Simulation summary

[HSE06 hybrid DFT] Pt3PdSi2 in C222: formation energy = -0.8 eV/atom
[rev-vdW-DF2] monoclinic CdZn₃Se₂STe in Cm, #8: cell volume per atom = 25 Å³ per atom
[DFT (PBEsol)] tetragonal Ag₂ZnTiS₄ in I4̄, #82: static dielectric constant ε_0 = 13
[DFT (PBEsol)] NbCu2 in I4/mmm: DOS within ~0.2 eV of E_F = 0.693 states/eV per atom, mean Fermi velocity ⟨v_F⟩ = 5.843 10⁵ m/s, isotropic shear modulus μ (Hill approximation) = 60.77 GPa, VRH Young's modulus = 163.3 GPa, C11 = 241.5 GPa, C12 = 134.9 GPa
[GW (G0W0@r2SCAN)] monoclinic Cu₄SnSiS₆ in Cm, #8: computed bandgap energy = 0.8 eV; vs expt.: Cu2Sn0.5Si0.5S3 (alloy, Cc): band gap 1.4 eV
[WC] LaTeI in P4/nmm: cell volume per atom = 33 Å³ per atom
[optB86b-vdW] HfAu4Zn3 in P4/mmm: formation energy = -0.3 eV/atom
[DFT (PBEsol)] tetragonal Lu₂Ga in I4/mmm, #139: cell volume per atom = 23 Å³ per atom
[HLE16] orthorhombic cesium lead bromide, under uniaxial strain of +2.4% in the [100] direction (remark: doubtful): orientationally averaged electronic relative permittivity ε_r,∞ = 2.973, directionally averaged long-wavelength refractive index = 1.724
[DFT (PBEsol)] orthorhombic CsAg₂Cl₃ in Immm, #71: transverse elastic wave velocity in the polycrystal = 1.317 km/s, Debye temperature from elastic constants = 147.3 K
[bond-order (force field)] ZnTe in P6422, +2.4% biaxial strain in the (11-20) plane (remark: doubtful: it relaxed to a cell whose proportions differ from the given one's by over 8%): cell volume per atom = 25 Å³ per atom; vs expt.: unstrained ZnTe (F-43m): volume 28.08 Å³/atom (diffraction)
[r2SCAN+rVV10] trigonal TiMo₃Se₂Te₆ in P3m1, #156, under uniaxial strain of +1% in the [11̄00] direction: length of lattice vector a = 3.553 Å, c = 27.60 Å, D_calc = 6.976 g/cm³, mean NN distance = 2.668 Å, shortest Ti–neighbor distance in the first coordination shell = 2.532 Å, maximum distance from Ti to its first-shell neighbors = 2.790 Å
[DD-r2SCANH] rhombohedral BaHfF₆ (barium hexafluorohafnate) in R3̄m, #166: computed bandgap energy = 12.4 eV
[PET-MAD-S 1.6+D3(BJ) (machine-learned potential)] rhombohedral Sr₂PtSe in R3̄m, #166: C44 = 37.26 GPa, Poisson's ratio (Voigt–Reuss–Hill average) = 0.247, aggregate compressional wave velocity V_P = 3.592 km/s, transverse elastic wave velocity in the polycrystal = 2.081 km/s, Debye temperature from elastic constants = 223.3 K
[SevenNet-l3i5 (machine-learned potential)] orthorhombic LaLuAg₂Cu₂Zn₆ in Imm2, #44: lowest zone-centre optic mode frequency (negative when imaginary) = 40.62 cm-1
[r2SCAN+rVV10] WMo3Te8 in Imm2: lowest zone-centre optic mode frequency (negative when imaginary) = 23.31 cm-1
[rev-vdW-DF2] AgHg2InSe4 in I-42m: cell volume per atom = 30 Å³ per atom
[MACE-MPA-0 (machine-learned potential)] Hf2Pd in I4/mmm: formation energy = -0.5 eV/atom
[EAM (force field)] tetragonal Mg₂Pt₅Cu in I4/mmm, #139: C44 = 75.07 GPa, Poisson's ratio (Voigt–Reuss–Hill average) = 0.371, aggregate compressional wave velocity V_P = 4.291 km/s, transverse elastic wave velocity in the polycrystal = 1.944 km/s, Debye temperature from elastic constants = 263.2 K
[optPBE-vdW] tetragonal Sc₃Ru₂Si in P4/mmm, #123, in the Sc₃Ru₂Ga lattice: computed bandgap energy = 0.0 eV
[DFT-LDA] tetragonal Ag₂ZnPbTe₄ in I4̄2m, #121: computed bandgap energy = 0.0 eV
[DFT (PBEsol)] gray As in R-3m: cell volume per atom = 21 Å³ per atom; vs expt.: volume 21.33 Å³/atom (78 K, diffraction)
[DFT (PBEsol)] monoclinic Sr₂N₂Cl in C2/c, #15, biaxially strained by -3% in the (001) plane, cell otherwise fixed: DOS within ~0.2 eV of E_F = 0.431 states/eV per atom, E_strain = 13.78 meV per atom, mean biaxial stress (tension positive) = -4.162 GPa
[HSE06 hybrid DFT] SrSiN2 in Cmce: D_calc = 4.360 g/cm³, mean NN distance = 1.934 Å, length of lattice vector a = 5.488 Å, length of lattice vector b = 11.07 Å, c = 7.209 Å, average Sr-site bond length (6 nearest neighbors) = 2.755 Å